First-principles data

When BaFeS₂O₈ [P3̄m1] (under uniaxial strain of -0.75% in the [0001] direction) is calculated with PBEsol, the volume per atom is 14.2 Å³/atom.

We ran HSE06 on MnGe4S5 [I4] (remark: not the ground state) and found that its largest local magnetic moment (spin contribution) is 4.462 μB.

In experiments on WSSe (alloy, P63/mmc), the optical gap is 1.77 eV (1 layer, micro-photoluminescence peak). When WSSe [P3m1] is calculated with HSE06+D3(BJ), the calculated direct gap Eg,dir is 1.586 eV.

We ran rSCAN on ZnAl₄As₄S [R3m] (remark: doubtful) and found that its electron band mass is 0.34 m_e.

Measurements on MgTiO3 (R-3) find a volume of 10.25 Å³/atom (diffraction). When geikielite (MgTiO3) [R-3] (R-3 order with 25% unlike pairs) is calculated with r2SCAN, the volume per atom is 10.2 Å³/atom.

We ran PBEsol on Ba5AuZn4 [P4/mmm] (+1.5% uniaxial strain along [100], other dimensions held) and found that its density of states within about 0.2 eV of the Fermi energy is 0.867 states/eV per atom, its E(ε) − E(0) is 1.070 meV atom⁻¹ and its uniaxial stress (+ tensile, − compressive) is 0.632 GPa.

When the Ru-In-Sn compound Ru₆In₅Sn [Cmmm] is calculated with AM05, the density of states within about 0.4 eV of the Fermi energy is 0.994 states/eV per atom.

When RbCuWO₄ (rubidium copper tungsten oxide) [I4̄] is calculated with r2SCAN, the volume per atom is 18.7 Å³/atom.

We ran PET-MAD-S 1.6 (machine-learned potential) on Ge2SnTe4 [C2/m] and found that its VRH shear modulus G is 16.63 GPa, its aggregate Young's modulus Y (VRH) is 42.30 GPa, its ν (Hill average) is 0.272, its vL (polycrystal) is 2.973 km s⁻¹, its vt (polycrystal) is 1.663 km s⁻¹ and its θD from elastic constants is 176.3 K.

When CuSiPS [R3m] (constrained to the CuSiAsS lattice) is calculated with PBEsol, the strong optical absorption onset E_onset at 10 μm⁻¹ is 1.832 eV, the R(589 nm) is 34.98 %, the n at 589 nm is 3.768, the absorption index k at 589 nm is 0.670, the n at 193 nm is 1.892 and the absorption index k at 193 nm is 2.217.

We ran r2SCAN+D3(BJ) on B5P2Bi2Sb [R3m] (-3.6% biaxial strain in the (11-20) plane) and found that its E(ε) − E(0) is 38.58 meV atom⁻¹ and its direction-averaged in-plane stress σip (positive for tension) is -10.99 GPa.

When SiPH₆F [R3m] is calculated with RS-DDH, the calculated direct gap Eg,dir is 8.328 eV.

When helium [Fm3̄m] (at 4 GPa) is calculated with rVV10, the electron band mass is 0.86 m_e.

We ran r2SCAN on Ag₅FCl₄ [I4/mmm] (ε_biax = +1.2% in the (001) plane) and found that its calculated direct gap Eg,dir is 1.609 eV.

When the Ti-Mn-Mg compound TiMn₂Mg [P4/mmm] is calculated with PBEsol+SOC (remark: doubtful), the calculated band gap Eg is 0.00 eV.

When H2CdF4 [C2/m] (at 2.5 GPa) is calculated with PBEsol, the longest Cd–X distance (X = first-shell neighbor) is 2.340 Å and the relative volume change is -5.847 %.